First-principles data

Within HSE06, tetragonal CuHgF4 [I4/mcm, #140] is found to have a computed smallest direct band-gap energy E_g,dir of 3.86 eV and a computed electronic band gap E_g with SOC included of 3.77 eV.

Within HSE06, monoclinic LiAgZrSe3 [P21/m, #11] is found to have a computed band-gap energy of 1.55 eV.

Within r²SCAN, orthorhombic magnesium carbodiimide (MgCN2) [Pnma, #62] is found to have a nearest-neighbour bond length d(C–N) of 1.22 angstrom and a nearest-neighbour bond length d(Mg–N) of 2.18 angstrom.

orthorhombic Sr3Ag4Zn4 [Immm, #71] was studied in r²SCAN, where its partial DOS of Sr 4d states at E_F per eV and Sr atom equals 0.68, its partial DOS of Ag 4d states at E_F per eV and Ag atom equals 0.034 and its partial DOS of Zn 3d states at E_F per eV and Zn atom equals 0.005.

Within r²SCAN, monoclinic Hf2Cr3Co [C2/m, #12] is found to have a computed electronic band gap E_g with SOC included of 0.00 eV.

Within HSE06, cubic Fr2NaVCl6 [Fm-3m, #225] is found to have a magnitude of the largest V magnetic moment within atomic spheres of 1.76 Bohr magnetons.

tetragonal La3CrN5 [I4/mcm, #140] was studied in r²SCAN, where its stiffness matrix element C11 equals 213 GPa, its stiffness matrix element C12 equals 87.4 GPa, its stiffness matrix element C13 equals 106 GPa, its stiffness matrix element C33 equals 254 GPa, its stiffness matrix element C44 equals 89.8 GPa and its stiffness matrix element C66 equals 64.3 GPa.

monoclinic C6H2Cl4 [P21/c, #14] was studied in r2SCAN+rVV10, where its mean atomic volume equals 15.2 Å³ per atom. Experiment gives it a volume of 16.26 Å³/atom (270 K, diffraction).

orthorhombic LaNi4Si [Cmmm, #65] was studied in r²SCAN (remark: metallic, and in good metals electrons carry most of the heat), where its Wiedemann–Franz estimate of κ_e at T = 300 K equals 28 W/m·K, its Pugh's ratio B/G equals 2.56, its longitudinal acoustic velocity equals 5.35 km/s, its S-wave velocity V_S equals 2.71 km/s, its average speed of sound equals 3.04 km/s, its Θ_D equals 374 K and its minimum phonon thermal conductivity equals 1.0 W/m·K.

KLi2SnF8 [P-1] was studied in r2SCAN shifted to the HSE06 gap, where its RI at 589 nm (vibration direction 25° from b) equals 1.37, its n(589 nm) at 33° from c equals 1.38 and its refractive index for 589 nm light polarised at an angle of 34° to the a-axis equals 1.53.

trigonal Mn3I7Br [P3m1, #156] was studied in r2SCAN+U+rVV10, where its net magnetic moment μ equals 1.18 μ_B/atom.

Within r²SCAN, tetragonal Ca3LaCo8P8 [P4/mmm, #123] is found to have an enthalpy of formation of -0.90 eV/atom.

C13H11N3O [P-1] was studied in r2SCAN+rVV10, where its stiffness matrix element C44 equals 9.1 GPa, its stiffness matrix element C55 equals 6.9 GPa, its stiffness matrix element C66 equals 8.6 GPa, its stiffness matrix element C14 equals -2.0 GPa, its stiffness matrix element C15 equals 0.6 GPa and its stiffness matrix element C16 equals -7.2 GPa.

FrHoCdSe3 [Cmcm] was studied in r2SCAN+rVV10, where its nearest-neighbour bond length d(Cd–Se) equals 2.59 angstrom, its nearest-neighbour bond length d(Ho–Se) equals 2.88 angstrom and its nearest-neighbour bond length d(Fr–Se) equals 3.67 angstrom.

Within r2SCAN+rVV10, trigonal TlCuSnCl6 [P-31c, #163] is found to have a V_zz at the Sn nucleus of 0.27 ×10²¹ V/m², an electric field gradient asymmetry η at the tin nucleus of 0.00, a V_zz at the Cl nucleus of 15.7 ×10²¹ V/m², an electric field gradient asymmetry η at the chlorine nucleus of 0.50, a magnitude of C_Q(Cl) of 31.0 MHz and a Cl NQR frequency ν_NQR (highest line) of 16.1 MHz.

Within r²SCAN, Ca3Mg2Ni7 [R-3m] is found to have a 450 nm reflectance of 47 %, a 550 nm reflectance of 57 %, a 633 nm reflectance of 60 % and a 650 nm reflectance of 60 %.